{"formula": "ZnSnP2", "sg": "P-4m2", "case": "at 4 GPa", "xc": "DFT-HSE06", "calculated smallest direct gap [eV]": 1.616, "expt.": "ZnSnP2 (chalcopyrite, I-42d) at ambient pressure: band gap = 1.45 eV"}
{"formula": "TaNb2W3", "sg": "P4/mmm", "xc": "SCAN", "density of states within about 0.2 eV of the Fermi level [states/eV per atom]": 0.627}
{"formula": "orthorhombic AlGa₂N₃", "sg": "Cmc2₁", "xc": "DFT-HSE06", "calculated smallest direct gap [eV]": 4.019, "expt.": "AlGa2N3 (alloy, P63mc): band gap = 4.09 eV (film, photoluminescence peak)"}
{"formula": "monoclinic SSb₂SeTe", "sg": "P2/m", "xc": "rVV10", "bulk modulus [GPa]": 37}